First-principles data

C18H12F4 (space group P-1), +2% uniaxial strain along [010] by rVV10 → mean atomic volume 9.9 Å3/atom; vs experimental value: unstrained C18H12F4 (P-1): volume = 10.41 Å³/atom (183 K, diffraction)
Ga4As3Sb (space group R3m) by PBEsol → mean atomic volume 24.1 Å3/atom
orthorhombic In₂Al₂PAs₃ (space group Cmm2, #35) by HSE06 → mean atomic volume 24.8 Å3/atom
rhombohedral Ti₃PtS₈ (space group R3̄m, #166), +4.5% (0001) biaxial strain by r2SCAN+D3(BJ) → mean atomic volume 20.7 Å3/atom
monoclinic C₄H₄N₈O₂ (space group P2₁/c, #14), +1.2% [001] uniaxial strain by rVV10 → mean atomic volume 9.9 Å3/atom; vs experimental value: unstrained C4H4N8O2 (P21/c): volume = 10.03 Å³/atom (153 K, diffraction)
monoclinic Ag₂CuIn₂ (space group C2/m, #12), -1.5% (010) biaxial strain by PET-MAD-S 1.6 (machine-learned potential) → mean atomic volume 18.3 Å3/atom
tetragonal CoAg₆Al (space group P4/mmm, #123) by MACE-MPA-0 (machine-learned potential) → mean atomic volume 16.7 Å3/atom
CoIr2PdGe4 (space group Pm) by PET-OMat-S (machine-learned potential) → mean atomic volume 15.5 Å3/atom
tetragonal MgCd₃Ta₂Pd₁₈ (space group I4mm, #107) by PBEsol → mean atomic volume 15.2 Å3/atom
tetragonal Zn₇CuO₈ (space group P4/mmm, #123), -1% (110) biaxial strain by PBEsol → mean atomic volume 9.5 Å3/atom
CuAgAl2S2Te2 (space group P1), P1 order with 58% unlike pairs by r2SCAN → mean atomic volume 24.1 Å3/atom
tetragonal ordered HgSe₀.₂Te₀.₈ (space group I4̄m2, #119) by PBEsol → mean atomic volume 33.4 Å3/atom
C40 chromium disilicide (space group P6₂22, #180), +0.5% [0001] uniaxial strain by r2SCAN → mean atomic volume 11.6 Å3/atom; vs experimental value: unstrained CrSi2 (P6422): volume = 12.02 Å³/atom (diffraction)
Sb2O3 (space group Pccn) by rev-vdW-DF2 → mean atomic volume 16.5 Å3/atom; vs experimental value: volume = 16.56 Å³/atom (diffraction)
tetragonal NbMoAl₆ (space group P4/mmm, #123) by SevenNet-0 (machine-learned potential) → mean atomic volume 15.6 Å3/atom
tetragonal Ir₂CoPt (space group P4mm, #99), all spins aligned parallel by PBEsol → mean atomic volume 13.4 Å3/atom
rhombohedral Ni₃InSnS₂ (space group R3̄m, #166), -0.75% (0001) biaxial strain by HISS → mean atomic volume 15.7 Å3/atom
scheelite-type CaMoO4 (space group I41/a), at 6 GPa by PBEsol → mean atomic volume 12.0 Å3/atom; vs experimental value: CaMoO4 (I41/a) at ambient pressure: volume = 12.99 Å³/atom (298 K, diffraction)
trigonal WMo₂S₂Se₄ (space group P3m1, #156) by r2SCAN+D3(BJ) → mean atomic volume 20.2 Å3/atom
tetragonal SrCaMgAl₇ (space group P4̄m2, #115), under 4 GPa pressure by PBEsol → mean atomic volume 20.5 Å3/atom
triclinic C₂H₇ClN₄O₄Se (space group P1̄, #2) by HSE06+D3 → mean atomic volume 11.0 Å3/atom
γ-H₄NI by optB88-vdW → mean atomic volume 13.5 Å3/atom
orthorhombic BeHg₃Se₃Te (space group Amm2, #38) by r2SCAN → mean atomic volume 27.6 Å3/atom
tetragonal RbKBrI (space group P4/mmm, #123), +1.6% (110) biaxial strain by PBEsol → mean atomic volume 43.3 Å3/atom
Ge7S5Se2 (space group C2/m) by PBEsol → mean atomic volume 19.7 Å3/atom
tetragonal CuPt₄Ni₃ (space group I4/mmm, #139) by r2SCAN → mean atomic volume 13.2 Å3/atom
monoclinic MnFe₆ (space group C2/m, #12), +1% [010] uniaxial strain by MEAM (force field) (remark: not the ground state) → mean atomic volume 11.9 Å3/atom
tetragonal NaCu₂VS₄ (space group P4̄2m, #111) by r2SCAN → mean atomic volume 24.6 Å3/atom
orthorhombic Pt₂Al (space group Pmma, #51) by MEAM (force field) → mean atomic volume 14.4 Å3/atom
orthorhombic YZn₂AlGa (space group Pma2, #28) by r2SCAN → mean atomic volume 18.1 Å3/atom
CrNi3 (space group Pmmn) by PBEsol → mean atomic volume 10.4 Å3/atom
SrC2 (space group P-1) by WC → mean atomic volume 18.6 Å3/atom; vs experimental value: SrC2 (I4/mmm): volume = 19.09 Å³/atom (diffraction)